Computed values

| Compound | Space group | System | Theory | Remark | Result | observed |
|---|---|---|---|---|---|---|
| wurtzite MgSe | - | Ag incorporated on the Mg sublattice, 1 in every 24 substituted | DFT-HSE06 | - | calculated largest E_g near the Fermi energy 2.576 eV; calculated energy gap between occupied and unoccupied states 0.688 eV; M_tot per cell 1 Bohr magnetons; maximum local spin moment 0.344 Bohr magnetons | undoped MgSe (zinc blende, F-43m): band gap 4.05 eV (300 K) |
| (110)-oriented tetragonal Zr4CrZn3 surface | P4/mmm | 6.9 Å thick film | PBEsol+DMFT | - | largest paramagnetic-state d-shell local moment at long times 1.749 Bohr magnetons; instantaneous d-shell moment (maximum over sites) 2.637 Bohr magnetons; m*/m_band 1.472 | - |
| orthorhombic MoIr2Co | Amm2 | - | DFT-HSE06 | - | mean density of states in a window of roughly ±0.4 eV centred on E_F 0.388 states/eV per atom; spin polarization near the Fermi level 21.04 %; maximum local spin moment 1.995 Bohr magnetons | - |
| monoclinic In5Al3PSb7 | Pm | Bi incorporated on the Sb sublattice (site 4 of 7), 1 in every 14 substituted | mBEEF | doubtful: it includes the strain energy of another functional's geometry | energy of substitution 0.46 eV | - |
| YMnCo4 | F-43m | neutral Y vacancy, 24-atom cell | optPBE-vdW | doubtful | M_tot per cell 38.94 Bohr magnetons | - |
| CuP2O4H4 | P21/c | neutral O vacancy (site 2 of 2), 44-atom cell | HISS | - | calculated energy gap between occupied and unoccupied states 3.935 eV; M_tot per cell 4 Bohr magnetons; maximum local spin moment 0.821 Bohr magnetons | - |
| monoclinic YPd4P2 | C2/m | - | AM05 | - | mean density of states in a window of roughly ±0.4 eV centred on E_F 0.409 states/eV per atom | - |
| (110)-oriented cubic OsAl surface | Pm-3m | 12.7 Å thick film | EV93 | - | mean density of states in a window of roughly ±0.2 eV centred on E_F 0.844 states/eV per atom | - |
| WPd7 | I4/mmm | Cu substituting for Pd (next to 8 Pd and 4 W), 7.14% Cu | DFT-HSE06 | - | mean density of states in a window of roughly ±0.4 eV centred on E_F 0.584 states/eV per atom | - |
| (110)-oriented monoclinic Pd8Au2Te surface | C2/m | 11.6 Å thick film | DFT-HSE06 | - | mean density of states in a window of roughly ±0.2 eV centred on E_F 0.377 states/eV per atom | - |
| monoclinic LuVO4 | C2/c | Y incorporated on the vanadium sublattice, 1 in every 4 substituted | AK13 | doubtful | calculated largest E_g near the Fermi energy 1.521 eV | undoped LuVO4 (I41/amd): band gap 3.79 eV (normal-incidence reflectance maximum) |
| (001)-oriented MnP-type NiSi surface | Pnma | 11.0 Å thick film | DFT (LDA) | - | workfunction 4.53 eV | NiSi (Pnma): work function 4.7 eV |
| hexagonal Sc2Fe3Cu | P6_3/mmc | - | DFT-r2SCAN | - | mean density of states in a window of roughly ±0.4 eV centred on E_F 0.813 states/eV per atom; spin polarization near the Fermi level -46.46 %; maximum local spin moment 2.586 Bohr magnetons | - |
| monoclinic NbVO5 | C2/m | Ti incorporated on the Nb sublattice, 1 in every 6 substituted | DFT-PBEsol | - | M_tot per cell 1 Bohr magnetons; maximum local spin moment 0.691 Bohr magnetons | - |
| tetragonal Mg12PtIn3 | P4/mmm | Cd incorporated on the In sublattice (site 2 of 2), 1 in every 6 substituted | DFT-PBEsol | - | mean density of states in a window of roughly ±0.4 eV centred on E_F 0.415 states/eV per atom | - |
| (100)-oriented monoclinic CaVAs2O8 surface | C2/m | 12.0 Å thick film | DFT-HSE06 | - | total magnetic moment per atom 0.03 Bohr magnetons per atom | - |
| NaO3Cl | P213 | (110) surface, 9.3 Å film | DFT-PBEsol | - | calculated lowest direct bandgap 5.078 eV | - |
| KNaSn2Cl6 | R3 | neutral K-on-Sn antisite (6-fold site), 30-atom cell | HSEsol | doubtful | M_tot per cell 0.500 Bohr magnetons; maximum local spin moment 0.174 Bohr magnetons | - |
| V5S8 | C2/m | Rh substituting for S (site 1 of 3), 1 in 16 | DFT-r2SCAN | doubtful | unit cell dimension a 11.22 Å; unit-cell parameter b 6.925 Å; cell parameter along the c axis 7.976 Å; average nearest-neighbor distance at the 4-coordinate dopant site 2.585 Å; relative variation of the volume per atom 1.756 % | - |
| (100)-oriented orthorhombic SrZnGa2Sn surface | Imm2 | 6.7 Å thick film | HISS | doubtful | mean density of states in a window of roughly ±0.2 eV centred on E_F 0.421 states/eV per atom | - |
| W3Mo5 | P4mm | Nb substituting for Mo (site 2 of 4), 1 in 20 | r2SCAN+rVV10 | - | mean density of states in a window of roughly ±0.4 eV centred on E_F 0.512 states/eV per atom | - |
| LaY2Ni4Zn2 | C2/m | Sc substituting for Y, 1 in 8 | DFT-PBEsol | - | mean density of states in a window of roughly ±0.4 eV centred on E_F 0.696 states/eV per atom | - |
| (10-10)-oriented hexagonal Mg2Rh surface | P-62m | 6.5 Å thick film | DFT-PBEsol | - | workfunction 4.06 eV | - |
| (010)-oriented orthorhombic CoPt3Ni2 surface | Cmmm | 5.7 Å thick film | GAM | - | workfunction 4.97 eV | - |